crystal & space group & case & experimental value & theory & remark & E$_f$ [eV per atom] \\
\hline
lithium tantalum niobium oxide (Li$_2$TaNbO$_6$) & P4/m & - & - & PBEsol & - & -2.64 \\
barium molybdenum oxide (BaMoO$_3$) & Cmcm & - & BaMoO3 (cubic perovskite, Pm-3m): formation enthalpy = -1228 kJ/mol (powder, 298.15 K, oxygen bomb calorimetry) & PBEsol & - & -2.27 \\
Pb$_4$SSe$_2$Te & P3m1 & - & - & PBE & doubtful: it includes the strain energy of another functional's geometry & -0.40 \\
Hg$_2$SeTe$_3$Zn$_2$ & Pm & - & - & PBEsol & - & -0.29 \\
iron ruthenium nickel boride (Fe$_2$RuNiB$_2$) & Fmm2 & - & - & revPBE & doubtful: it includes the strain energy of another functional's geometry & -0.18 \\
AsMg$_3$P & Pmm2 & - & - & PBE+D3 & - & -0.58 \\
Cu5FeO4 & Aea2 & - & - & PBE+U & - & -0.71 \\
BiIPSc & P3m1 & - & - & LDA & doubtful: it includes the strain energy of another functional's geometry & -0.48 \\
AsNb$_3$P$_2$ & Cm & Cm order with 50% unlike pairs & - & LDA & doubtful: it includes the strain energy of another functional's geometry & -0.99 \\
Ge$_2$Pt$_3$SiTa$_3$ & P$\bar{6}$ & - & - & MACE-MPA-0 (machine-learned potential) & - & -0.45 \\
magnesium zinc fluoride (MgZnF$_4$) & I4$_1$/a & - & - & PBE & - & -2.84 \\
S$_2$Se$_2$SnZr & P3m1 & - & - & TPSS & doubtful: it includes the strain energy of another functional's geometry & -0.73 \\